## S6SnTiZr (space group R-3), R-3 order with 0% unlike pairs
r2SCAN+rVV10 results
volume: 22 Å^3/atom

## L12 FePd3 (space group Pm-3m), -1.6% uniaxial strain along [110]
r²SCAN results
volume: 14 Å^3/atom

## F6PtSr (space group Fm-3m), +1.5% biaxial strain in the (001) plane
r²SCAN results
volume: 21 Å^3/atom

## Ga4SSe3 (space group P3m1)
rev-vdW-DF2 results
volume: 24 Å^3/atom

## InPd (space group P6/mmm)
GGA-PBEsol results
volume: 20 Å^3/atom

## AlGa4In2Sb7 (space group R3m), +1.5% biaxial strain in the (11-20) plane
PET-MAD-S 1.6 (machine-learned potential) results
volume: 31 Å^3/atom

## SrCuS2 (space group P4/mmm)
GGA-PBEsol results
volume: 21 Å^3/atom

## B3CCo2Gd2 (space group P1), at 6 GPa
MACE-MPA-0 (machine-learned potential) results
volume: 13 Å^3/atom

## Sc4Se5Te (space group C2), +1.2% uniaxial strain along [100]
PET-OMat-S (machine-learned potential) results
volume: 26 Å^3/atom

## TiRhCu2 (space group I4/mmm), -1.5% uniaxial strain along [100]
MACE-MPA-0 (machine-learned potential) results
volume: 13 Å^3/atom

## Ag2Al4IrPt (space group P4mm), +3% uniaxial strain along [100]
r2SCAN+SOC results
volume: 15 Å^3/atom

## cubic AlPt3, +1.6% biaxial strain in the (110) plane
vdW-DF3-opt2 results
volume: 15 Å^3/atom

## Co3Ga2B2 (space group Cmmm)
GGA-PBEsol results
volume: 10 Å^3/atom

## As2In3N (space group Imm2)
SevenNet-l3i5 (machine-learned potential) results
volume: 24 Å^3/atom

## Zr2NbSi2 (space group P4/mbm), -1.2% uniaxial strain along [110]
GGA-PBEsol results
volume: 17 Å^3/atom

## Pb3SeTe2 (space group P-3m1)
rSCAN results
volume: 33 Å^3/atom

## AuCdP (space group P6_3/mmc)
GGA-PBEsol results
volume: 19 Å^3/atom

## Cu2Ir5Ni (space group R-3m)
GGA-PBEsol results
volume: 13 Å^3/atom

## CuIrNi5Pd (space group Immm)
GGA-PBEsol results
volume: 12 Å^3/atom

## C4Cl6 (space group C2/m), at 3 GPa
rVV10 results
volume: 19 Å^3/atom

## Pt2Se10Sn2Ti (space group P3m1)
r2SCAN+rVV10 results
volume: 23 Å^3/atom

## CNb2Sn MAX phase
GGA-PBEsol results
volume: 16 Å^3/atom

## PdZn7 (space group Fm-3m)
SevenNet-0 (machine-learned potential) results
volume: 15 Å^3/atom

## Au2NiPd3 (space group P4/mmm), spins alternating (100) planes
GGA-PBEsol results
volume: 15 Å^3/atom

## Mo2Si4TaTi (space group Pmm2), -1.2% biaxial strain in the (100) plane
r²SCAN results
volume: 15 Å^3/atom

## 4H-SnS2 (space group P63mc)
LDA results
volume: 21 Å^3/atom

## C6H12N2PdS4 (space group P-1), -1% biaxial strain in the (100) plane
HSE06+D3 results
volume: 11 Å^3/atom

## BiClSe2Zn4 (space group I4/mmm)
r²SCAN results
volume: 20 Å^3/atom

## Cu2GaPtSc4 (space group R-3m)
PET-OMat-S (machine-learned potential) results
volume: 18 Å^3/atom

## LiO3Sb (space group R-3c)
r²SCAN results
volume: 10 Å^3/atom
experiment: LiO3Sb (Pnna): volume = 10.78 Å³/atom (diffraction)

## O4Sn2Ti (space group P4_2/mbc), +1.5% uniaxial strain along [110]
r²SCAN results
volume: 16 Å^3/atom

## AlCaCu5Ga (space group Cmcm)
GGA-PBEsol results
volume: 14 Å^3/atom